First-principles data

CaCdBr4 (calcium cadmium bromide) (C2/m); HSEsol; theoretical minimum direct band gap 4.144 eV
β-Ge3N4 (P63/m); GLLB-SC; theoretical minimum direct band gap 3.077 eV
SnGe2SeTe2 (P3m1), (11-20) surface, 6.2 Å film; HSE06; theoretical minimum direct band gap 0.836 eV
CdSnO3 (Pnma); HSE06@PBE; theoretical minimum direct band gap 2.147 eV; vs expt.: optical gap = 3.0 eV (at an unstated temperature)
Ta2O5 (Cmmm), (010) surface, 19.5 Å film; HSE06@PBE; theoretical minimum direct band gap 3.873 eV; vs expt.: bulk Ta2O5 (Amm2): band gap = 4.0 eV (powder, diffuse reflectance)
ordered Sn0.5Ge0.5S0.5Te0.5 (Cm), (010) facet, t_film = 8.4 Å; PBE; theoretical minimum direct band gap 1.031 eV
Na3PS4, (001) film, about 14 Å thick (on the ordered crystal's own axes), with Se for the outermost S; PBE; theoretical minimum direct band gap 2.179 eV
Li2AgAlN2 (lithium silver aluminum nitride) (Pmn21), (100) facet, t_film = 8.0 Å; HSE06@PBE (remark: doubtful: the cells may differ in a second way, such as a distortion that only some of them made, so their differences needn't come from the stated change); theoretical minimum direct band gap 2.140 eV